Within MS-B86bl, neutral antisite cobalt on the nickel sublattice (site 1 of 4) in Al7Ni4Co3 [Pm, no. 6] (28-atom cell, chemical potentials of the pure elements) (remark: doubtful: it includes the strain energy of another functional's geometry) is found to have a defect formation enthalpy ΔHf of -0.22 eV. MnBaPF [P4/nmm, no. 129] was studied in PET-OMat-S (machine-learned potential), where its V/N equals 22.9 Å3/atom. Experiment gives it a volume of 20.75 Å³/atom (293 K, diffraction). The (100) surface of PtB [I4/mmm] (7.6 Å film) was studied in DFT (LDA), where its vacuum work function equals 5.29 eV. A barium dopant on a rubidium site (4-fold site) in PdRb2O2 [Cmc21, no. 36] (1 of 12 replaced) was studied in DFT (LDA) (remark: doubtful: it includes the strain energy of another functional's geometry), where its energy of substitution equals -0.84 eV. Within rVV10, neutral antisite boron on the gallium sublattice (3-fold site) in GaB3N2P2 [Cm, no. 8] (32-atom host supercell) is found to have a DOS within ~0.4 eV of EF of 0.124 states/eV per atom. The (101) surface of AlPd2Y3 [P4/mmm, no. 123] (film thickness 9.9 Å) was studied in DFT-PBEsol, where its DOS within ~0.2 eV of EF equals 0.581 states/eV per atom. Within DFT-PBEsol, ZrBe2 [Cmmm, no. 65] is found to have a DOS within ~0.4 eV of EF of 0.723 states/eV per atom. Sb substituting for Ta in TaCo2Al [Fm-3m] (1 in 8) was studied in r²SCAN+rVV10, where its DOS within ~0.4 eV of EF equals 0.211 states/eV per atom, its spin polarization around the Fermi energy equals 98.37 %, its cell spin magnetic moment equals 16 Bohr magnetons and its largest local spin magnetic moment μ_spin equals 1.233 Bohr magnetons. The (110) surface of Cu2NiPd3 [P4/mmm, no. 123] (film thickness 8.3 Å) was studied in DFT-HSE06, where its net magnetic moment μ equals 0.30 Bohr magnetons per atom. A neutral Cr vacancy (site 1 of 2) in ScAgCr2O8 [I-4m2] (36-atom cell) was studied in DFT-r2SCAN, where its mean outward relaxation of the nearest neighbours around the defect equals -0.108 Å and its displacement d_max of the most displaced host atom equals 1.056 Å. The (100) surface of PtCa2O4 [Pbam, no. 55] (film thickness 11.4 Å) was studied in r²SCAN+rVV10, where its electron affinity χ equals 3.76 eV. A palladium dopant on a nickel site in NiCaN [P42/mmc, no. 131] (25% Pd substitution) was studied in vdW-DF-cx, where its DOS within ~0.4 eV of EF equals 0.483 states/eV per atom. Ga4Au3MgSr2 [P-4m2, no. 115] was studied in r²SCAN-L, where its DOS within ~0.4 eV of EF equals 0.482 states/eV per atom. Within MS-PBEl, neutral helium in an interstitial position in Ir8YSr3 [Cm, no. 8] (36-atom host supercell) is found to have a DOS within ~0.4 eV of EF of 0.801 states/eV per atom. Neutral antisite silver on the tin sublattice (next to 2 Ag and 5 Au) in Sn2In6AgAu7 [Pmm2, no. 25] (32-atom host supercell) was studied in DFT-PBEsol, where its mean outward relaxation of the nearest neighbours around the defect equals -0.068 Å and its displacement d_max of the most displaced host atom equals 0.347 Å. Within DFT-HSE06, a silicon dopant on a germanium site in In4La3Ge [I4/mcm, no. 140] (1 of 4 replaced) is found to have an energy of substitution of 0.48 eV. Within DFT-PBEsol, CuNa5As2 [C2/m, no. 12] is found to have a calculated E_gap of 0.35 eV. A silver dopant on a gold site in SnAuScS2Se [Cmcm, no. 63] (1 of 6 replaced) was studied in vdW-DF3-opt1 (remark: doubtful: it includes the strain energy of another functional's geometry), where its energy of substitution equals 0.00 eV. The (11-20) surface of Al3BN2P2 [P3m1, no. 156] (film thickness 8.2 Å) was studied in rev-vdW-DF2, where its IP equals 5.06 eV. The (001) surface of CoSeS [P213, no. 198] (film thickness 8.3 Å) was studied in DFT-r2SCAN, where its surface energy per unit area equals 0.42 J m-2. Pb5Se3Te2 [Immm] was studied in SCAN+rVV10 (remark: doubtful: it includes the strain energy of another functional's geometry), where its ΔEf equals -0.47 eV per atom. Within mBEEF, Ta2Mo2C3 [C2/m] (remark: doubtful: it includes the strain energy of another functional's geometry) is found to have a ΔEf of -0.33 eV per atom. Within HSEsol, the (110) surface of Ni2Pd3Fe3Mn2 [P4mm, no. 99] (film thickness 3.8 Å) (remark: not the ground state) is found to have a calculated E_gap of 0.00 eV. A titanium dopant on a lithium site (site 2 of 2) in Föppl-structure LiO (1 of 16 replaced) was studied in DFT (LDA) (remark: doubtful: it includes the strain energy of another functional's geometry), where its energy of substitution equals -4.98 eV. Within r²SCAN+rVV10, an arsenic dopant on a sulfur site in CoBaSO [P21/m, no. 11] (1 of 8 replaced) is found to have an energy of substitution of 2.51 eV. Within DFT-PBEsol, neutral hydrogen in an interstitial position in ZnPt9Sc2 [P4/mmm, no. 123] (24-atom host supercell) is found to have a DOS within ~0.4 eV of EF of 0.600 states/eV per atom. Within r²SCAN+D3(BJ)-ATM, the (010) surface of ScCa2SbO6 [P21/c, no. 14] (film thickness 8.5 Å) is found to have a calculated E_gap of 2.81 eV. The (11-20) surface of TiSrO3 [R-3, no. 148] (film thickness 5.4 Å) was studied in DFT-r2SCAN, where its surface energy per unit area equals 0.70 J m-2. Within LAK, a neutral As vacancy (site 1 of 2) in Al7P5As2 [R3m] (56-atom cell) (remark: doubtful) is found to have a cell spin magnetic moment of 1 Bohr magnetons. A lithium dopant on a zinc site (site 1 of 3) in Zn4La2MgSi3 [C222, no. 21] (1 of 12 replaced) was studied in r²SCAN+SOC, where its DOS within ~0.4 eV of EF equals 0.255 states/eV per atom. Within optPBE-vdW, GaAgSc [P63/mmc, no. 194] is found to have a DOS within ~0.4 eV of EF of 0.705 states/eV per atom. Within DFT-r2SCAN, Ti3Ta2NbGeSi2 [Amm2] is found to have a calculated E_gap of 0.00 eV.